PBEsol gives trigonal ClI₂Rb₃ in P-3m1 a calculated band gap of 3.75 eV.

GW (G0W0@r2SCAN) gives monoclinic Cd₂Se₃Zn in Cc a calculated band gap of 1.72 eV. Experimentally, Cd2Se3Zn (alloy, P63mc) has a band gap of 1.99 eV (295 K, photoluminescence).

HSE06 gives orthorhombic B₄Hf₃Ti in Pmm2 a calculated band gap of 0.00 eV.

CAM-B3LYP predicts that tetragonal Ag₂BeSe₄Ti in I-4 (under 3 GPa) has a calculated band gap of 4.75 eV.